Crystal	Space group	Case	experimental value	Functional	Remark	Result
MnTlSbO5	P1	-	-	r2SCAN+U	-	magnetization M 0.00 μ_B/atom
CuPd2Fe3Sb3	Cmme	-	-	DFT (r2SCAN)	-	mass per unit volume 8.93 g/cc; ΔE vs. competing phases 125 meV/atom; cohesive energy of the solid 3.83 eV atom⁻¹; DOS at EF 0.47 per eV per atom
YOI	R-3m	-	-	rev-vdW-DF2	-	ΔEf -2.80 eV atom⁻¹
CeRbO2F	P4/mmm	-	-	r2SCAN+rVV10	-	mass per unit volume 5.16 g/cc; cohesive energy of the solid 5.63 eV atom⁻¹
HfScO2Br2	Pmm2	-	-	HSE06+D3	-	calculated direct band gap 1.18 eV; mass per unit volume 5.86 g/cc; ΔE vs. competing phases 175 meV/atom
Bi2CeCaO6	P2/m	-	-	DFT (r2SCAN)	-	ΔEf -2.37 eV atom⁻¹
DyAcSi	Pnma	-	-	DFT (r2SCAN)	4f moments left out	magnetization M 0.00 μ_B/atom
CaB2C2	I4/mcm	(001) surface, another cut	-	r2SCAN+rVV10	may be polar	surface formation energy 2.05 J/m^2
RhSbO4	I41md	(110) surface	-	r2SCAN+rVV10	-	surface formation energy 1.84 J/m^2
VRbO3	Pbcm	-	-	DFT (r2SCAN)	-	mass per unit volume 3.56 g/cc; ΔE vs. competing phases -20 meV/atom; cohesive energy of the solid 5.33 eV atom⁻¹
CaTeO3	R-3	-	CaTeO3 (P-1): volume = 16.44 Å³/atom (250 K, diffraction)	HSE06+D3	-	cell volume per atom 16.5 Å^3/atom
Zr2N2S	P-3m1	-	volume = 14.43 Å³/atom (diffraction)	DFT (r2SCAN)	-	cell volume per atom 14.6 Å^3/atom
MgSrGe	Pnma	-	-	DFT (r2SCAN)	-	magnetization M 0.00 μ_B/atom
Hf3Te2	I4/mmm	(001) surface	-	DFT (r2SCAN)	-	work function 4.04 eV
ZrK2Br2Cl4	C2/m	-	-	r2SCAN+rVV10	-	mass per unit volume 2.99 g/cc; ΔE vs. competing phases 7 meV/atom; cohesive energy of the solid 3.92 eV atom⁻¹
SnYI	Pmmn	-	-	r2SCAN+rVV10	-	ΔEf -0.90 eV atom⁻¹
Yb5Rb2Si12	P-4m2	(001) facet	-	r2SCAN+rVV10	-	surface formation energy 0.13 J/m^2
cristobalite-like BPO4	-	-	-	r2SCAN, with polar phonons by Feynman's polaron	-	phonon-renormalised electron mass (Fröhlich polaron) 0.741 m_0
−2%-strained Pt/Co3/Rh1/Ag1 multilayer	-	-	-	DFT (PBEsol)	-	E_strain (magnet + cap) 2.13 J/m^2
BiAsO4	I41/a	-	-	DFT (r2SCAN)	-	EST (hole) 0.18 eV; depth of the in-gap state of the self-trapped hole 1.52 eV
strained Ir/Ni1/Co3/Cu1/Ag1 stack (ε = −1.5%)	-	-	-	DFT (PBEsol)	-	E_strain (magnet + cap) 2.43 J/m^2
Fe2PrBaSi6	P4mm	non-spin-polarized	-	DFT (r2SCAN)	-	ΔEf -0.23 eV atom⁻¹
Bi2Si6O15	P63/m	-	-	G0W0 with spin-orbit coupling	-	calculated Eg 6.92 eV
CeB2C	R-3m	-	-	r2SCAN+rVV10	-	magnetization M 0.00 μ_B/atom
TlMg	R-3m	-	-	DFT (r2SCAN)	-	magnetization M 0.00 μ_B/atom
AgPd2Re2	P-3m1	-	-	DFT (r2SCAN)	-	mass per unit volume 15.18 g/cc; cohesive energy of the solid 5.25 eV atom⁻¹; DOS at EF 0.755 per eV per atom
VV (q = 0) in zinc-blende SiC with two Ge atoms (one side, one back) and strain components (0%, +2%, −2%)	-	-	-	r2SCAN energies of spin-polarised determinants	-	energy of the singlet state above the triplet 0.17 eV
delafossite CoAgO2	R-3m	-	-	DFT (r2SCAN)	-	incompressibility 188 GPa
Zn3V	Pm-3m	(110) facet	-	DFT (PBE)	-	surface formation energy 1.79 J/m^2
LaCaSi2	Pmmn	-	-	DFT (r2SCAN)	-	mass per unit volume 3.93 g/cc; ΔE vs. competing phases 16 meV/atom; cohesive energy of the solid 4.55 eV atom⁻¹; DOS at EF 0.50 per eV per atom
LaPt3	I41/amd	-	-	DFT (r2SCAN)	-	ΔEf -1.03 eV atom⁻¹
Tl3AsS3	R3m	-	-	hybrid DFT (HSE06)	-	calculated direct band gap 1.50 eV